{"compound": "Ru2B", "space_group": "P-3m1", "method": "r2SCAN", "mean atomic volume [Å3/atom]": 11.5}
{"compound": "Pd12Cu6Ga", "space_group": "R-3", "method": "r2SCAN", "mean atomic volume [Å3/atom]": 13.9}
{"compound": "In3Al8AsP12", "space_group": "P1", "method": "r2SCAN", "mean atomic volume [Å3/atom]": 22.0}
{"compound": "Ni3IrSi8", "space_group": "Pm-3m", "method": "r2SCAN", "mean atomic volume [Å3/atom]": 13.6}
{"compound": "orthorhombic Sn3Zr12NiO32", "space_group": "Fmm2, no. 42", "system": "spin-unpolarized", "method": "r2SCAN", "mean atomic volume [Å3/atom]": 11.3}
{"compound": "monoclinic V4SnO12", "space_group": "C2, no. 5", "method": "r2SCAN", "mean atomic volume [Å3/atom]": 14.7}
{"compound": "tetragonal Pr5Si4", "space_group": "P4_12_12, no. 92", "method": "r2SCAN", "mean atomic volume [Å3/atom]": 27.1, "measured": "volume = 25.97 Å³/atom (diffraction)"}
{"compound": "tetragonal InPdSc2", "space_group": "P4/mmm, no. 123", "method": "r2SCAN", "mean atomic volume [Å3/atom]": 20.2}
{"compound": "monoclinic Al4GdNd3O12", "space_group": "Pm, no. 6", "method": "r2SCAN", "mean atomic volume [Å3/atom]": 10.5}
{"compound": "L12 vanadium trialuminide", "method": "r2SCAN", "mean atomic volume [Å3/atom]": 15.0}
{"compound": "trigonal In2Bi2Se5", "space_group": "P-3m1, no. 164", "method": "r²SCAN+rVV10", "mean atomic volume [Å3/atom]": 29.4}
{"compound": "V2IrB2", "space_group": "Pnnm", "method": "PBEsol", "mean atomic volume [Å3/atom]": 10.0}
{"compound": "Ti3GaN", "space_group": "Cmcm", "method": "r2SCAN", "mean atomic volume [Å3/atom]": 13.5}
{"compound": "Mg4ZnSe5", "space_group": "R3m", "method": "r2SCAN", "mean atomic volume [Å3/atom]": 25.5}
{"compound": "orthorhombic holmium manganite", "space_group": "Pnma, no. 62", "method": "r²SCAN+rVV10", "mean atomic volume [Å3/atom]": 11.1, "measured": "HoMnO3 (P63cm): volume = 12.43 Å³/atom (diffraction)"}
{"compound": "orthorhombic V20Si4C7As", "space_group": "Cmm2, no. 35", "method": "r2SCAN", "mean atomic volume [Å3/atom]": 11.0}
{"compound": "rhombohedral CrSc3O6", "space_group": "R-3, no. 148", "method": "r²SCAN+U", "mean atomic volume [Å3/atom]": 11.4}
{"compound": "tetragonal Be2CaN2", "space_group": "I4/mcm, no. 140", "method": "r2SCAN", "mean atomic volume [Å3/atom]": 10.5, "measured": "volume = 10.64 Å³/atom (diffraction)"}
{"compound": "cubic RhBiS", "space_group": "P2_13, no. 198", "method": "r²SCAN+rVV10", "mean atomic volume [Å3/atom]": 19.4}
{"compound": "triclinic Nb48Si15As", "space_group": "P1, no. 1", "method": "r2SCAN", "mean atomic volume [Å3/atom]": 17.0}
{"compound": "trigonal Sc2AuAgO4", "space_group": "P-3m1, no. 164", "method": "r2SCAN", "mean atomic volume [Å3/atom]": 13.8}
{"compound": "trigonal Ga6Cu3Co", "space_group": "P3m1, no. 156", "method": "r2SCAN", "mean atomic volume [Å3/atom]": 14.3}
{"compound": "MoGe", "space_group": "P213", "method": "r2SCAN", "mean atomic volume [Å3/atom]": 15.3}
{"compound": "PbTiO4", "space_group": "I41md", "method": "HSE06", "mean atomic volume [Å3/atom]": 12.0}
{"compound": "rhombohedral ZnBa2TeO6", "space_group": "R-3m, no. 166", "method": "r2SCAN", "mean atomic volume [Å3/atom]": 14.1}
{"compound": "Pb23HgO24", "space_group": "Amm2", "method": "r²SCAN+rVV10", "mean atomic volume [Å3/atom]": 19.8}
{"compound": "tetragonal Ga2BiS4", "space_group": "P4/nnc, no. 126", "method": "r²SCANh", "mean atomic volume [Å3/atom]": 24.9}
{"compound": "monoclinic lead(II) phosphate", "space_group": "C2/c, no. 15", "method": "r2SCAN", "mean atomic volume [Å3/atom]": 15.2, "measured": "volume = 15.05 Å³/atom (diffraction)"}
{"compound": "orthorhombic AgLaSrS3", "space_group": "Pnma, no. 62", "method": "r2SCAN", "mean atomic volume [Å3/atom]": 24.0}
{"compound": "SmPdGa3", "space_group": "I-4m2", "method": "r²SCAN+rVV10", "mean atomic volume [Å3/atom]": 18.4}
{"compound": "rhombohedral Bi2SeS2", "space_group": "R-3m, no. 166", "method": "r²SCAN+rVV10", "mean atomic volume [Å3/atom]": 27.2}
{"compound": "monoclinic Ti2CrF9", "space_group": "Cm, no. 8", "method": "r²SCAN+U", "mean atomic volume [Å3/atom]": 14.8}